Computed values

We ran GW (G0W0@HSE06) on vacancy-ordered double perovskite PtRb2Cl6 [No. 225] (-0.5% isotropic strain within the (001) plane) and found that its calculated min. direct gap is 4.760 eV. We ran HSE06+D3 on C18H4Cl4Sb4S4 [No. 2] (remark: doubtful: it relaxed to a cell whose proportions differ from the given one's by over 8%) and found that its calculated min. direct gap is 1.647 eV. We ran HSE06+D3 on fluorite-type SrCl2 [No. 225] and found that its calculated min. direct gap is 6.831 eV and its energy relative to the P63/mmc phase is -180.8 meV/atom. Experiment gives it a band gap of 7.5 eV. We ran r2SCANh on hexagonal La2O3 [P-3m1] and found that its calculated min. direct gap is 5.220 eV. In experiments on La2O3 (C-form, Ia-3), the optical gap is 5.6 eV (film, onset of strong absorption, UV absorption edge). We ran HSE06+D3(BJ) on InHSe [No. 2] and found that its calculated min. direct gap is 2.161 eV. We ran r2SCAN+D3(BJ) on InPS [C2/m] and found that its calculated min. direct gap is 1.199 eV. When ZnSiO3 [No. 72] (uniaxially strained by +1% along [001]) is calculated with DD-r2SCANH, the calculated min. direct gap is 7.913 eV. When monoclinic AgCNS (uniaxially strained by +1.5% along [100]) is calculated with evGW0@r2SCAN, the calculated min. direct gap is 4.221 eV. We ran HSE06 on CdCN2 [No. 166] and found that its calculated min. direct gap is 3.674 eV. When a sheet of Sb4SSeTe4 (+2% uniaxial strain along a shortest lattice vector) is calculated with HSE06@PBE, the calculated min. direct gap is 1.137 eV. We ran rVV10 on C4OS5 [Pc] and found that its calculated min. direct gap is 1.569 eV. We ran vdW-DF2 on C10H10F2CdN6O2 [P-1] and found that its calculated min. direct gap is 2.780 eV. We ran HSE06 on rocksaline MoMgN2 and found that its calculated min. direct gap is 2.457 eV and its hole effective mass mh* harmonically averaged over directions is 0.410 m₀. When YbRbSe2 [No. 194] is calculated with mTASK (remark: 4f levels left out), the calculated min. direct gap is 4.598 eV. When RTP (TiRbPO5) (external pressure of 5 GPa) is calculated with DD-r2SCANH, the calculated min. direct gap is 6.072 eV. Measurements on TiRbPO5 (Pna21) at ambient pressure find an optical gap of 3.35 eV (along b, polarized transmission). We ran CAM-B3LYP on C28H14Cl2N4 [No. 2] ((001) biaxial strain, ε∥ = +2.25%, ε⊥ = 0) (remark: doubtful: the k-mesh, or the interpolation on it, may be too coarse) and found that its calculated min. direct gap is 1.766 eV. When GaInAl4P4As2 [No. 8] (uniaxially strained by +4.5% along [001]) is calculated with HLE17, the calculated min. direct gap is 1.774 eV. When VGaO4 [No. 141] is calculated with HSE06, the calculated min. direct gap is 4.908 eV and the median optical transition energy is 8.249 eV. We ran HSE06 on Cr2Ag2O7 [No. 12] and found that its calculated min. direct gap is 1.973 eV. We ran HSE03 on ZrCaSe3 [No. 62] (with the lattice vectors of SrZrSe3) and found that its calculated min. direct gap is 1.038 eV. When Ti4Sn3SrO12 [No. 38] (external pressure of 16 GPa) is calculated with HSE06, the calculated min. direct gap is 1.782 eV. When Sc3InN4 [No. 160] is calculated with evGW0@r2SCAN, the calculated min. direct gap is 2.613 eV. When C28H32ZnO9 [C2] is calculated with HSE06+D3, the calculated min. direct gap is 3.768 eV. When Cu2GeSe3 [Cc] (+2.4% shear strain between [100] and [010]) is calculated with HSE06, the calculated min. direct gap is 0.498 eV. In the lab, unstrained Cu2GeSe3 (Cc) shows a band gap of 0.81 eV (300 K, optical absorption edge).